DFT results

Compound; Space group; Method; Mean atomic volume [A^3/atom]; measured
RuRh₃; No. 65; DFT (PBEsol); 13.5; -
Pt₅GaP; No. 123; SCAN; 14.6; -
Co₂SbAsS₂; No. 4; DFT (PBEsol); 14.9; -
HfZr₃S₂Se₄Te₂; No. 8; r²SCAN+D3(BJ); 26.6; -
B₅NAs₄; No. 44; DFT (r2SCAN); 12.0; -
In₃AlAs₄; No. 160; hybrid DFT (HSE06); 27.0; -
Zr₂AuZn; No. 123; HSE12s; 19.2; -
NaLi₂AlF₆; No. 148; WC; 10.8; -
MgHg2ZnS4; I-42m; PET-OMat-S (machine-learned potential); 24.1; -
SrPdCu₄; No. 187; PET-OMat-S (machine-learned potential); 16.7; -
CsIrS2; P63/mmc; PET-MAD-S 1.6 (machine-learned potential); 22.4; -
AlB2-type ScB2; P6/mmm; AM05; 9.8; volume 10.08 Å³/atom (diffraction)